Calculated properties

LuScInN3 (I4mm) by DFT-PBEsol -> volume per atom 12.4 A^3/atom
NiB (Cmcm) by AM05 -> volume per atom 7.8 A^3/atom; vs expt.: volume 8.02 Å³/atom (diffraction)
fluorite CdF2, at 2.5 GPa by PET-OMAD-S (machine-learned potential) -> volume per atom 12.8 A^3/atom; vs expt.: CdF2 (Fm-3m) at ambient pressure: volume 13.03 Å³/atom (diffraction)
Ga3Pt (Pm-3n) by DFT (LDA) -> volume per atom 15.0 A^3/atom
rock-salt RbCl (Fm-3m) by DFT-PBEsol -> volume per atom 35.0 A^3/atom; vs expt.: volume 35.60 Å³/atom (diffraction)
orthorhombic OsB2 (Pmmn), +1.2% biaxial strain in the (010) plane by MACE-MPA-0 (machine-learned potential) -> volume per atom 9.1 A^3/atom; vs expt.: unstrained OsB2 (Pmmn): volume 9.14 Å³/atom (diffraction)
Ti2InC (P63/mmc), -1% biaxial strain in the (0001) plane by PET-OMat-S (machine-learned potential) -> volume per atom 15.0 A^3/atom
AgAl3 (I4/mmm) by DFT-PBEsol -> volume per atom 16.4 A^3/atom
Na (Im-3m) by PET-OMAD-S (machine-learned potential) -> volume per atom 36.2 A^3/atom; vs expt.: volume 37.98 Å³/atom (78 K, diffraction)
cubic Laves phase ZrMo2, at 2.5 GPa by DFT-r2SCAN -> volume per atom 18.0 A^3/atom; vs expt.: ZrMo2 (Fd-3m) at ambient pressure: volume 18.36 Å³/atom (diffraction)
α-GeTe (R3m) by DFT-r2SCAN -> volume per atom 27.6 A^3/atom; vs expt.: GeTe (Fm-3m): volume 27.27 Å³/atom (diffraction)
2H-SiC (P63mc), -2.25% biaxial strain in the (10-10) plane by DFT-PBE -> volume per atom 10.2 A^3/atom; vs expt.: unstrained SiC (P63mc): volume 10.34 Å³/atom (diffraction)